Computed values

As at the P position (6-fold site) in TiCrP in P-62m (x_As = 16.7%) was studied in r2SCAN meta-GGA, where its density of states within about 0.4 eV of the Fermi level equals 0.615 states/eV per atom. A neutral Ta monovacancy in TaW₂N₃ in R32 (cell size N_atoms = 24) was studied in r2SCAN meta-GGA, where its density of states within about 0.4 eV of the Fermi level equals 0.304 states/eV per atom. Within DFT-LDA, P at the Br position in ScV₂N₂Br in P-6m2 (1 out of 4) is found to have a density of states within about 0.4 eV of the Fermi level of 0.724 states/eV per atom, a net spin moment of the cell of 0.000 μB and a largest spin moment on one atom of 0.000 μB. Within DFT (PBEsol), O at the N position in VWCN in R3m (x_O = 25%) is found to have a density of states within about 0.4 eV of the Fermi level of 0.518 states/eV per atom. Within SCAN, Sr at the Lu position in MgCu2-type LuAl₂ (1 out of 8) is found to have a density of states within about 0.4 eV of the Fermi level of 0.462 states/eV per atom. A neutral O monovacancy (5-fold site) in Ba₂LaCu₃O₆ in P4/mmm (cell size N_atoms = 24) was studied in DFT (PBEsol) (remark: doubtful), where its density of states within about 0.4 eV of the Fermi level equals 0.245 states/eV per atom. Within r2SCAN meta-GGA, Si at the C position in Nb₅C₂N₃ in P-6m2 (1 out of 8) is found to have a density of states within about 0.4 eV of the Fermi level of 0.436 states/eV per atom. Ti₂CoAl₃ in Pmm2 was studied in r2SCAN+rVV10, where its density of states within about 0.4 eV of the Fermi level equals 0.627 states/eV per atom, its spin polarisation near the Fermi level equals -1.97 % and its largest spin moment on one atom equals 1.294 μB. Within r2SCAN meta-GGA, pyrite-type PtSb₂ in Pa-3 is found to have a density of states within about 0.4 eV of the Fermi level of 0.157 states/eV per atom. YSc₃B₈ in P6/mmm was studied in AM05, where its density of states within about 0.4 eV of the Fermi level equals 0.310 states/eV per atom. Within r2SCAN meta-GGA, N at the O position (site 1 of 4) in BeCu₃O₄ in P3m1 (x_N = 25%) is found to have a density of states within about 0.4 eV of the Fermi level of 0.586 states/eV per atom. Within DFT (PBE), HfZr in P-6m2 is found to have a density of states within about 0.4 eV of the Fermi level of 1.010 states/eV per atom. Within r2SCAN meta-GGA, MgCu2-type ScNi₂ is found to have a density of states within about 0.4 eV of the Fermi level of 0.767 states/eV per atom. Within DFT (PBEsol), Ge at the Si position (next to 2 Co, 2 Ni and 6 Si) in CoNi₃Si₈ in Cmmm (1 out of 16) is found to have a density of states within about 0.4 eV of the Fermi level of 0.222 states/eV per atom. Ba at the Th position in β-ThNi₂P₂ (x_Ba = 25%) was studied in r2SCAN+rVV10, where its density of states within about 0.4 eV of the Fermi level equals 0.377 states/eV per atom. cuprostibite (Cu₂Sb) was studied in r2SCAN meta-GGA, where its density of states within about 0.4 eV of the Fermi level equals 0.273 states/eV per atom. L12 FeCu₃ was studied in DFT (PBEsol) (remark: not the ground state; doubtful), where its density of states within about 0.4 eV of the Fermi level equals 1.177 states/eV per atom, its spin polarisation near the Fermi level equals -78.84 % and its energy of mixing from Cu and Fe in the Fm-3m structure equals 219.1 meV/atom. Zr2TiMoSi8 in P2 was studied in DFT (PBEsol), where its density of states within about 0.4 eV of the Fermi level equals 0.332 states/eV per atom. Within GFN1-xTB (tight binding), a neutral C monovacancy in Si₃CGe₂ in Cm (cell size N_atoms = 30) is found to have a density of states within about 0.4 eV of the Fermi level of 0.173 states/eV per atom. Within r2SCAN meta-GGA, a neutral Y monovacancy in LaYNi₂C₄ in Pmm2 (cell size N_atoms = 32) is found to have a density of states within about 0.4 eV of the Fermi level of 0.298 states/eV per atom. Mg₆SbAs₃ in R-3m was studied in DFT (PBEsol), where its density of states within about 0.4 eV of the Fermi level equals 0.108 states/eV per atom, its shear modulus (Hill average) equals 29.19 GPa, its Young's modulus (Hill average) equals 72.93 GPa, its highest zone-centre vibration of the computed cell equals 340.5 cm⁻¹, its Poisson's ratio (Hill average) equals 0.249 and its longitudinal speed of sound in a polycrystal equals 5.126 km/s. Zr₃TiLi₄ in I4mm was studied in PW91, where its density of states within about 0.4 eV of the Fermi level equals 0.811 states/eV per atom, its shear modulus (Hill average) equals 16.61 GPa, its Young's modulus (Hill average) equals 42.40 GPa, its highest zone-centre vibration of the computed cell equals 354.1 cm⁻¹, its energy of mixing from ZrLi and TiLi in the P4/nmm structure equals 13.01 meV/atom and its Poisson's ratio (Hill average) equals 0.276. hexagonal HfB₂ was studied in DFT (PBE), where its density of states within about 0.4 eV of the Fermi level equals 0.091 states/eV per atom. Measurements on YMn6Sn6 (P6/mmm) find an ordered moment of 1.95 μB (single crystal, for Mn, 1.5 K, single-crystal neutron diffraction). Within TPSS, YMn₆Sn₆ in P6/mmm is found to have a density of states within about 0.4 eV of the Fermi level of 0.534 states/eV per atom, a spin polarisation near the Fermi level of -20.74 % and a largest spin moment on one atom of 2.347 μB. Within DFT (PBE), a two-dimensional crystal of HfSnS₄ is found to have a density of states within about 0.4 eV of the Fermi level of 0.068 states/eV per atom. Within DFT (PBEsol), Sn substituting for Hf (site 2 of 2) in Hf3Zr2N5 in C2/m (1 in 9) is found to have a density of states within about 0.4 eV of the Fermi level of 0.294 states/eV per atom. Hf₂Ta₃NbC₆ in Pm was studied in r2SCAN meta-GGA, where its density of states within about 0.4 eV of the Fermi level equals 0.268 states/eV per atom. Within PW91, a neutral H interstitial in TaNbGa₆ in C2/m (cell size N_atoms = 24) is found to have a density of states within about 0.4 eV of the Fermi level of 0.277 states/eV per atom. Within DFT-LDA, the neutral As self-interstitial in YCuAs₂ in P4/nmm (cell size N_atoms = 32) is found to have a density of states within about 0.4 eV of the Fermi level of 0.303 states/eV per atom. Within r2SCAN meta-GGA, 1T-PtTe₂ is found to have a density of states within about 0.4 eV of the Fermi level of 0.353 states/eV per atom. Bi substituting for Sn in SnGe7 in R3m (1 in 4) was studied in DFT (PBEsol) (remark: doubtful), where its density of states within about 0.4 eV of the Fermi level equals 0.128 states/eV per atom. Substitutional Au in Pd in Fm-3m (1 out of 27) was studied in DFT (PBE) (remark: doubtful), where its density of states within about 0.4 eV of the Fermi level equals 1.591 states/eV per atom.